How well do first-principles methods describe C8H4Cl2S8 (C2/m)?

Volume
- calculated, r2SCAN+rVV10: 15.36 Å³/atom
- lab: 16.97 Å³/atom (293 K, diffraction)